Calculated properties

ordered GeS<sub>0.5</sub>Te<sub>0.5</sub> (Pm) was studied in mTASK, where its median photon energy of the optical transitions equals 3.550 eV.
ZnCo<sub>2</sub>Fe (Fm-3m) was studied in RPA@PBEsol (remark: doubtful: it includes the strain energy of another functional's geometry), where its E<sub>f</sub> equals 0.0 eV per atom.
Within LDA, IrGe (P63/mmc) (remark: doubtful: it includes the strain energy of another functional's geometry) is found to have an E<sub>f</sub> of -0.2 eV per atom. As measured, IrGe (Pnma) has a formation enthalpy of -66.21 kJ/mol, or -0.3431 eV/atom (direct synthesis calorimetry).
Within PET-MAD-S 1.6 (machine-learned potential), In<sub>3</sub>AuPt (P2/m) (1 + 1 superlattice) is found to have a volume of 21 Å³/atom.